* PbSc₂S₄ (R3̄m): r²SCAN+rVV10 volume 23 Å³ per atom [experiment: PbSc2S4 (Pnma): volume = 21.40 Å³/atom (diffraction)]
* strontium carbonate (R3m), -1% uniaxial strain along [1-100]: HSE (remark: without LO-TO splitting) highest zone-center phonon frequency 1489 cm⁻¹ [experiment: unstrained SrCO3 (Pnma): highest zone-centre phonon = 1546 cm⁻¹ (298 K, Raman spectroscopy)]
* Ga₄AlP₂As₃ (R3m): GGA-PBEsol (remark: without LO-TO splitting) highest zone-center phonon frequency 414 cm⁻¹
* ordered MgBr₀.₅I₁.₅ (Pm): SCAN+rVV10 volume 33 Å³ per atom
* In₃GaP₃As (Pm), at 2 GPa: HSE lowest optical phonon at the zone centre (negative if imaginary) 57.89 cm⁻¹
* TiRu2Ge (P4/mmm): r²SCAN shear modulus (Hill average) 120.5 GPa, Young's modulus (Hill average) 310.4 GPa, elastic constant C11 380.9 GPa, elastic constant C12 191.3 GPa, elastic constant C13 161.4 GPa, elastic constant C33 404.7 GPa
* bismuth oxytelluride (I4/mmm), +1.6% biaxial strain in the (001) plane: r²SCAN lattice constant a 4.052 Å, lattice constant c 12.62 Å, density 9.255 g/cm³, mean distance to the nearest neighbour 2.577 Å, shortest distance from O to its first shell of neighbours 2.354 Å, longest distance from O to its first shell of neighbours 2.354 Å [experiment: unstrained Bi2O2Te (tetragonal layered, I4/mmm): a = 3.98, c = 12.7 Å]
* ordered Sn₀.₂₅Si₀.₂₅Ge₀.₅ (P3m1): r²SCAN density of states within about 0.2 eV of the Fermi level 0.047 states/eV per atom
* BaPtS₆ (P1̄): GGA-PBEsol volume 28 Å³ per atom
* Zr2Co2Ag (Immm), -1.5% biaxial strain in the (001) plane: TM density of states within about 0.2 eV of the Fermi level 0.727 states/eV per atom, spin polarisation near the Fermi level 9.89 %, largest spin moment on one atom 0.568 μB
* WTiV2C4 (Pmm2): SevenNet-0 (machine-learned potential) shear modulus (Hill average) 120.4 GPa, Young's modulus (Hill average) 319.6 GPa, Poisson's ratio (Hill average) 0.327, longitudinal speed of sound in a polycrystal 7.631 km/s, transverse speed of sound in a polycrystal 3.869 km/s, elastic Debye temperature 602.4 K
* CsLiCdTe₂ (I4̄m2): r²SCAN calculated band gap 2.1 eV
* PtPdNi₄ (F4̄3m), on the lattice of MnPdNi4: GGA-PBEsol density of states within about 0.2 eV of the Fermi level 1.680 states/eV per atom, spin polarisation near the Fermi level -70.69 %, largest spin moment on one atom 0.681 μB
* Cd₃SeTe₂ (P3m1): GGA-PBEsol formation energy -0.4 eV per atom
* Ru3RhAu4 (C222): r²SCAN bulk modulus 230 GPa
* SnZnSe2 (R3m): rev-vdW-DF2 bulk modulus 26 GPa